Simulation summary

Q: What does DFT (PBEsol) give for Sc3AlN (Pm-3m)?
A: The density of states at the Fermi level is 0.470 states/eV per atom, the shear modulus (Hill average) is 91.87 GPa, the Young's modulus (Hill average) is 218.3 GPa, the elastic constant C11 is 244.6 GPa, the elastic constant C12 is 52.74 GPa and the elastic constant C44 is 89.26 GPa.
In experiments on it, the Young's modulus is 249 GPa (cubic).

Q: What does HSE06 hybrid DFT give for Sn₂SSe₃ (P3m1)?
A: The calculated band gap is 1.12 eV.

Task: estimate the DFT (PBEsol) result for Ba2LaCu3O7 (Pmmm) (+0.8% biaxial strain in the (001) plane).
Answer: lattice constant a 3.888 Å, lattice constant b 3.938 Å, lattice constant c 11.55 Å, density 6.723 g/cm³, mean distance to the nearest neighbour 2.106 Å and shortest distance from O to its first shell of neighbours 1.849 Å
As measured, Ba2LaCu3O7 (Pmmm) has a = 3.897, b = 3.934, c = 11.791 Å (X-ray powder diffraction, on the paper's own axes).

Q: What does PBE+D3(BJ) give for alpha-tin(II) oxide (biaxially strained by +1.5% in the (001) plane)?
A: The volume is 17.8 Å³/atom.
In the lab, unstrained SnO (P4/nmm) shows a volume of 17.46 Å³/atom (diffraction).

Q: What does Stillinger-Weber (force field) give for a sheet of WSSe (+1.6% biaxial strain in its plane)?
A: The energy relative to the unstrained cell is 6.979 meV/atom and the mean in-plane stress, positive in tension is 2.267 N/m.

Q: What does DFT (PBEsol) give for BaSrHfSnO₆ (P4/n) (remark: doubtful)?
A: The hole mass (harmonic mean over directions) is 1.370 m_e.

Task: estimate the DFT (PBE) result for YNbO4 (P2/c).
Answer: calculated band gap 3.44 eV
As measured, YNbO4 (monoclinic fergusonite, C2/c) has a band gap of 4.55 eV (powder, UV-vis diffuse reflectance).

Q: What does DFT (PBE) give for CaNi₄C (P6/mmm)?
A: The volume is 12.3 Å³/atom.